DFT results

Y-Ir-Ni compound Y2IrNi3 (No. 166), on the lattice of Sc2IrNi3; AM05; near-Fermi-level density of states (DOS, window half-width ≈ 0.2 eV): 0.825 states/eV per atom
Ru-Co-Al compound RuCo2Al3 (No. 123); LDA; near-Fermi-level density of states (DOS, window half-width ≈ 0.2 eV): 0.435 states/eV per atom
ZrTiPt (Imma); HSE06; near-Fermi-level density of states (DOS, window half-width ≈ 0.2 eV): 0.547 states/eV per atom
Ta-Nb-W-Mo compound TaNbWMo (No. 139), -0.5% biaxial strain in the (001) plane; r2SCAN; near-Fermi-level density of states (DOS, window half-width ≈ 0.2 eV): 0.627 states/eV per atom; E(ε) − E(0): 1.089 meV/atom; ⟨σ∥⟩ (tension positive): -2.067 GPa
Nb-Ru-Cu compound Nb2RuCu (No. 65); HSE06; near-Fermi-level density of states (DOS, window half-width ≈ 0.2 eV): 0.529 states/eV per atom; average Fermi velocity: 5.858 10⁵ m/s
Ti4C2SiSn (No. 187); r2SCAN-L; near-Fermi-level density of states (DOS, window half-width ≈ 0.2 eV): 0.421 states/eV per atom
A7 antimony, -0.5% biaxial strain in the (11-20) plane; PBEsol+SOC (remark: doubtful: the k-mesh, or the interpolation on it, may be too coarse); near-Fermi-level density of states (DOS, window half-width ≈ 0.2 eV): 0.072 states/eV per atom
PtSe2 (R-3m), at 2 GPa; LDA; near-Fermi-level density of states (DOS, window half-width ≈ 0.2 eV): 0.115 states/eV per atom
Lu-Cu-Sn compound LuCuSn (No. 186); HSE06; near-Fermi-level density of states (DOS, window half-width ≈ 0.2 eV): 0.109 states/eV per atom
Hf-Ti-Co-Ni compound HfTiCoNi (No. 38), on the lattice of HfZrCoNi; LDA; near-Fermi-level density of states (DOS, window half-width ≈ 0.2 eV): 0.966 states/eV per atom; average Fermi velocity: 2.464 10⁵ m/s
Mg-Ti-Cu-Pt compound MgTiCuPt (No. 119), on the lattice of MgTiIrPt; HISS; near-Fermi-level density of states (DOS, window half-width ≈ 0.2 eV): 0.425 states/eV per atom; average Fermi velocity: 4.829 10⁵ m/s
Ni-Cu-Pt compound NiCu2Pt (No. 123); PBEsol; near-Fermi-level density of states (DOS, window half-width ≈ 0.2 eV): 1.312 states/eV per atom; average Fermi velocity: 2.637 10⁵ m/s; Voigt–Reuss–Hill shear modulus: 70.08 GPa; polycrystalline Young's modulus (Hill): 189.5 GPa; elastic stiffness coefficient c11: 269.9 GPa; elastic stiffness coefficient c12: 188.8 GPa
MoGeO2 (No. 12), -3% biaxial strain in the (010) plane, other dimensions held; r2SCAN; near-Fermi-level density of states (DOS, window half-width ≈ 0.2 eV): 0.310 states/eV per atom; average Fermi velocity: 6.731 10⁵ m/s; E(ε) − E(0): 26.21 meV/atom; ⟨σ∥⟩ (tension positive): -13.59 GPa
scandium niobium telluride (Sc4NbTe4) (No. 12); OFR2; near-Fermi-level density of states (DOS, window half-width ≈ 0.2 eV): 0.721 states/eV per atom
Ni-Pd-In compound NiPd2In3 (No. 164); PBEsol; near-Fermi-level density of states (DOS, window half-width ≈ 0.2 eV): 0.397 states/eV per atom
magnesium lanthanum arsenide (Mg2LaAs2) (No. 164); HSE06; near-Fermi-level density of states (DOS, window half-width ≈ 0.2 eV): 0.300 states/eV per atom; Voigt–Reuss–Hill shear modulus: 41.24 GPa; polycrystalline Young's modulus (Hill): 102.4 GPa; elastic stiffness coefficient c11: 115.0 GPa; elastic stiffness coefficient c12: 40.71 GPa; elastic stiffness coefficient c13: 43.35 GPa
Ti-Mo-Cr compound Ti2MoCr (No. 225); PBEsol+SOC (remark: not the ground state); near-Fermi-level density of states (DOS, window half-width ≈ 0.2 eV): 1.595 states/eV per atom; highest spin moment of any atom: 2.112 Bohr magnetons; magnitude of the largest atomic orbital magnetic moment: 0.015 Bohr magnetons
Sr-Ir-In compound SrIr2In2 (No. 139); r2SCAN; near-Fermi-level density of states (DOS, window half-width ≈ 0.2 eV): 0.430 states/eV per atom; intraband plasma frequency ωp (isotropic average): 4.418 eV; in-plane Drude plasma frequency: 4.125 eV; intraband plasma frequency ωp (E ∥ c): 4.953 eV; orientation-averaged ρλ product: 17.16 10⁻¹⁶ Ω m²; (ρλ)_ab: 19.51 10⁻¹⁶ Ω m²
manganese gallium carbide (Mn2GaC) (No. 194), on the lattice of Mo2GaC; MS1; near-Fermi-level density of states (DOS, window half-width ≈ 0.2 eV): 0.433 states/eV per atom; spin polarisation near the Fermi level: -3.41 %; highest spin moment of any atom: 2.943 Bohr magnetons; vs observed: Mn2GaC (P63/mmc): ordered moment 1.51 μB (film, 150 nm, for Mn, 300 K, neutron diffraction)
Ti-Cu-Rh-Ga compound TiCuRhGa (No. 216); SOGGA; near-Fermi-level density of states (DOS, window half-width ≈ 0.2 eV): 0.803 states/eV per atom; average Fermi velocity: 2.809 10⁵ m/s
HfSn3Zr4N2 (Fmmm), on the lattice of HfTi3Zr4N2; PBEsol (remark: doubtful); near-Fermi-level density of states (DOS, window half-width ≈ 0.2 eV): 0.498 states/eV per atom
La-Zn-Ga compound La3Zn2Ga (No. 123), +1.5% biaxial strain in the (100) plane, other dimensions held; PBEsol; near-Fermi-level density of states (DOS, window half-width ≈ 0.2 eV): 1.070 states/eV per atom; E(ε) − E(0): 4.049 meV/atom; ⟨σ∥⟩ (tension positive): 1.647 GPa
WPtGe (P4/nmm); r2SCAN; near-Fermi-level density of states (DOS, window half-width ≈ 0.2 eV): 0.642 states/eV per atom; intraband plasma frequency ωp (isotropic average): 4.300 eV; in-plane Drude plasma frequency: 4.962 eV; orientation-averaged ρλ product: 12.96 10⁻¹⁶ Ω m²; (ρλ)_ab: 9.898 10⁻¹⁶ Ω m²; ρ × λ parallel to the c axis: 33.91 10⁻¹⁶ Ω m²
Ti-Pt compound Ti3Pt (No. 194); HSE12s; near-Fermi-level density of states (DOS, window half-width ≈ 0.2 eV): 0.602 states/eV per atom